Calculated properties

Formula & Symmetry & System & Theory & Calculated smallest direct gap [eV] & observed \\
\hline
CdS$_2$Zn & R3m, rhombohedral & (11$\bar{2}$0) slab, 5.9 Å film & GGA-PBEsol & 2.030 & - \\
quartz (O$_2$Si) & P3$_2$21, trigonal & (0001) slab, 9.1 Å film & GGA-PBE & 3.741 & bulk O2Si (P42/mnm): optical gap 8.75 eV (single crystal, 290 K, optical absorption threshold) \\